First-principles data

DFT (LDA) run on Rb2CaH2Cl2 (space group #123) finished: average volume per atom = 25.4 A^3/atom
rigid-ion Morse (force field) run on protoenstatite (magnesium metasilicate) finished: average volume per atom = 11.0 A^3/atom; vs measured: volume 11.19 Å³/atom (diffraction)
DFT-PBE run on Pt2CuAl (space group #123) finished: average volume per atom = 14.1 A^3/atom
DFT-PBEsol run on RbTlBr4 (space group #14) finished: average volume per atom = 36.4 A^3/atom
PET-OMAD-S (machine-learned potential) run on PtCoNi2Si4 (space group #6), -0.8% uniaxial strain parallel to [010] finished: average volume per atom = 12.5 A^3/atom
DFT-PBE run on NbMo2Se4 (space group #12), +2% uniaxial strain parallel to [001] finished: average volume per atom = 19.5 A^3/atom
DFT-r2SCAN run on lautite (CuAsS), (010) biaxial strain, ε = -0.5% finished: average volume per atom = 19.2 A^3/atom; vs measured: unstrained CuAsS (Pnma): volume 19.35 Å³/atom (298 K, diffraction)
PW91 run on GaAlO3 (space group Cm) finished: average volume per atom = 10.5 A^3/atom
DFT-PBEsol run on InMnO3 (space group #194), ferromagnetic (0001) sheets with alternating magnetization finished: average volume per atom = 11.5 A^3/atom
PW91 run on ordered Sn0.25Si0.75 (space group #156), (0001) biaxial strain, ε = +0.8% finished: average volume per atom = 24.7 A^3/atom
PET-OMAD-S (machine-learned potential) run on ordered Ga0.5Al1.5O3 (space group #6), (001) biaxial strain, ε = +1.6% finished: average volume per atom = 9.7 A^3/atom
PET-OMat-S (machine-learned potential) run on V2Se5 (space group Cmmm) finished: average volume per atom = 26.0 A^3/atom
AM05 run on PbFCl (space group #216) finished: average volume per atom = 23.3 A^3/atom; vs measured: PbFCl (P4/nmm): volume 20.32 Å³/atom (diffraction)
GFN1-xTB (tight binding) run on GeSi3C3Sn (space group #156), (0001) biaxial strain, ε = -1.5% finished: average volume per atom = 14.1 A^3/atom
DFT (LDA) run on ScGe2GaSe5 (space group #156) finished: average volume per atom = 21.3 A^3/atom
PBE+D3(BJ) run on Hf3S4Se2 (space group #164), (0001) biaxial strain, ε = +1.5% finished: average volume per atom = 22.9 A^3/atom